BaAg2SbAs in P4/nmm by r²SCAN+rVV10 (remark: metallic, and in good metals electrons carry most of the heat) -> K/G 2.81, longitudinal wave velocity 3.58 km s⁻¹, shear-wave speed c_s 1.76 km s⁻¹, average sound velocity 1.98 km s⁻¹, θ_D 201 K, lower limit of lattice thermal conductivity 0.46 W/(m·K)
Hf-Rh-Pt compound HfRhPt2 in P4/mmm by r2SCAN (remark: metallic, and in good metals electrons carry most of the heat) -> K/G 2.06, longitudinal wave velocity 4.81 km s⁻¹, shear-wave speed c_s 2.61 km s⁻¹, average sound velocity 2.91 km s⁻¹, θ_D 347 K, lower limit of lattice thermal conductivity 0.89 W/(m·K)
TaMo2Se4S2 in R3m by r²SCAN+rVV10 (remark: metallic, and in good metals electrons carry most of the heat) -> K/G 1.57, longitudinal wave velocity 3.77 km s⁻¹, shear-wave speed c_s 2.21 km s⁻¹, average sound velocity 2.45 km s⁻¹, θ_D 268 K, lower limit of lattice thermal conductivity 0.61 W/(m·K)
CuAu-ordered InCuTe2 in P-4m2 by r²SCAN+rVV10 -> K/G 2.45, longitudinal wave velocity 3.66 km s⁻¹, shear-wave speed c_s 1.88 km s⁻¹, average sound velocity 2.11 km s⁻¹, θ_D 202 K, lower limit of lattice thermal conductivity 0.43 W/(m·K); vs experiment: InCuTe2 (I-42d): longitudinal speed of sound 3.52 km/s (at room temperature, by ultrasonic pulse-echo, on a polycrystal), transverse speed of sound 1.853 km/s (polycrystal, 295 K, ultrasonic pulse-echo), mean speed of sound 2.072 km/s (polycrystal, 295 K, Debye average of ultrasonic pulse-echo speeds); InCuTe2 (chalcopyrite, I-42d): Debye temperature 195 K (calorimetric, 0 K value, low-temperature specific heat)
ZnCrTi(PO4)3 in R3c by r²SCAN+U -> K/G 2.39, longitudinal wave velocity 8.20 km s⁻¹, shear-wave speed c_s 4.25 km s⁻¹, average sound velocity 4.76 km s⁻¹, θ_D 620 K, lower limit of lattice thermal conductivity 1.8 W/(m·K)
Sr-Pd-Ga compound Sr3Pd6Ga2 in Im-3m by r2SCAN (remark: metallic, and in good metals electrons carry most of the heat) -> K/G 2.27, longitudinal wave velocity 4.07 km s⁻¹, shear-wave speed c_s 2.15 km s⁻¹, average sound velocity 2.40 km s⁻¹, θ_D 259 K, lower limit of lattice thermal conductivity 0.61 W/(m·K)
Y-Co-Cu compound Y2CoCu in P21/m by r2SCAN (remark: metallic, and in good metals electrons carry most of the heat) -> K/G 3.06, longitudinal wave velocity 3.95 km s⁻¹, shear-wave speed c_s 1.88 km s⁻¹, average sound velocity 2.12 km s⁻¹, θ_D 228 K, lower limit of lattice thermal conductivity 0.56 W/(m·K)
Nb-Mo-Ni compound Nb6MoNi in I4/mmm by r2SCAN (remark: metallic, and in good metals electrons carry most of the heat) -> K/G 3.23, longitudinal wave velocity 5.55 km s⁻¹, shear-wave speed c_s 2.60 km s⁻¹, average sound velocity 2.93 km s⁻¹, θ_D 340 K, lower limit of lattice thermal conductivity 0.91 W/(m·K)
copper magnesium nickel oxide CuMg14NiO16 in Pmmm by r²SCAN+U -> K/G 1.35, longitudinal wave velocity 9.16 km s⁻¹, shear-wave speed c_s 5.59 km s⁻¹, average sound velocity 6.18 km s⁻¹, θ_D 875 K, lower limit of lattice thermal conductivity 2.6 W/(m·K)
Al2CuIr2CoV2 in P-4m2 by r2SCAN (remark: metallic, and in good metals electrons carry most of the heat) -> K/G 2.72, longitudinal wave velocity 5.60 km s⁻¹, shear-wave speed c_s 2.78 km s⁻¹, average sound velocity 3.12 km s⁻¹, θ_D 394 K, lower limit of lattice thermal conductivity 1.1 W/(m·K)
Y-Ag-Zn-Al compound Y2AgZn3Al4 in P-4m2 by r2SCAN (remark: metallic, and in good metals electrons carry most of the heat) -> K/G 1.89, longitudinal wave velocity 5.30 km s⁻¹, shear-wave speed c_s 2.95 km s⁻¹, average sound velocity 3.28 km s⁻¹, θ_D 369 K, lower limit of lattice thermal conductivity 0.89 W/(m·K)
Mg-Ag-Sn compound Mg8Ag2Sn in Imm2 by r2SCAN (remark: metallic, and in good metals electrons carry most of the heat) -> K/G 2.57, longitudinal wave velocity 4.44 km s⁻¹, shear-wave speed c_s 2.25 km s⁻¹, average sound velocity 2.52 km s⁻¹, θ_D 271 K, lower limit of lattice thermal conductivity 0.65 W/(m·K)